{"formula": "2H-ZnS", "xc": "rSCAN", "electron band mass [m_e]": 0.19, "measured": "electron mass = 0.28 m_e (experimental value quoted from Madelung's 1992 compilation)"}